Computed values

With PBEsol, we obtain for P substituting for O (PO) in magnesia (Fm-3m) (substituted fraction x = 1/16) a ΔE<sub>sub</sub> of 9.48 eV.

Calculations on a neutral Ge vacancy (VGe) in GeSi<sub>3</sub>C<sub>3</sub>Sn (P3m1) (-1.5% biaxial strain in the (0001) plane of the ordered structure, 32-atom supercell) with GFN1-xTB (tight binding) yield an electronic DOS in a window of about ±0.4 eV centered on the Fermi energy of 0.126 states/eV per atom.

With vdW-DF-cx, we obtain for P substituting for As (PAs) in tetragonal Ba-122 (I4/mmm) (P doping level: 25%) (remark: doubtful) an electronic DOS in a window of about ±0.4 eV centered on the Fermi energy of 0.733 states/eV per atom.

Calculations on the chromium disilicide (110) surface (I4/mmm) (slab thickness = 10.9 Å) with r2SCAN (remark: doubtful: it includes the strain energy of another functional's geometry) yield a surface energy of 2.17 J m-2.

In experiments on undoped Si (diamond cubic, Fd-3m), the band gap is 1.12 eV (300 K, absorptance spectroscopy with Tauc analysis). Calculations on a C substitutional (CSi) in silicon (R-3m) (doped at 1 in 32, biaxially strained by +1% in the (111) plane) with HSE06@PBE yield a computed largest gap near E<sub>F</sub> of 0.919 eV and a computed highest occupied to lowest unoccupied eigenvalue gap of 0.919 eV.

With MACE-MPA-0 (machine-learned potential), we obtain for Na<sub>3</sub>In (I4/mmm) (remark: doubtful: it relaxed to a cell whose proportions differ from the given one's by over 8%) an enthalpy of formation of -0.07 eV atom⁻¹.

Calculations on YGaAlN<sub>3</sub> (Cm) with LDA yield a mean bond length at the Al site for 4-fold coordination of 1.886 angstrom.

With PBE, we obtain for TiSi2O6 (C222) a volume of 16.1 Å3/atom.

When the (001) surface of KCl (Fm-3m) is measured, the surface energy is 0.11 J/m² (single crystal, (001) face, 298 K, in air, cleavage). Calculations on the (001) surface of rock-salt KCl (Fm-3m) (15.6 Å film) with WC (remark: doubtful: it includes the strain energy of another functional's geometry) yield a surface energy of 0.11 J m-2.

Calculations on Al2In2PAs3 (Amm2) with SevenNet-l3i5 (machine-learned potential) yield an incompressibility of 58 GPa.

Experiment gives HfO2 (phase not stated) an electron affinity of 2.5 eV. Calculations on the hafnia (100) surface (P4<sub>2</sub>/nmc) (slab thickness = 7.2 Å) with r2SCAN yield a CBM depth below vacuum of 1.89 eV.

With HSE06@PBE, we obtain for a freestanding sheet of CdI2-type magnesium iodide (number of layers: 4) a CBM depth below vacuum of 2.40 eV.

Calculations on the γ''-Ni<sub>3</sub>Nb (100) surface (I4/mmm) (slab thickness = 3.6 Å) with PBE yield a mean nearest-neighbour distance of 2.450 angstrom, a film thickness (nucleus to nucleus) of 1.664 angstrom and a minimum nearest-neighbour distance of 2.447 angstrom.

Calculations on the GeZrO<sub>4</sub> (100) surface (Cmmm) (slab thickness = 13.1 Å) with PBEsol yield an ionization potential (IP) of 7.76 eV.

Calculations on zinc silicon nitride (R3m) with PBE yield an elastic stiffness coefficient c<sub>13</sub> of 80.73 GPa, an elastic stiffness coefficient c<sub>33</sub> of 340.5 GPa and an elastic stiffness coefficient c<sub>44</sub> of 75.60 GPa.

Calculations on a neutral W vacancy (site 2 of 2) in TaW2MoSe8 (Pmm2) (24-atom cell) with PBE+D3(BJ) yield an avg. 1NN radial relaxation around the defect (+ outward, − inward) of -0.039 angstrom and a largest atomic shift in the host crystal of 0.071 angstrom.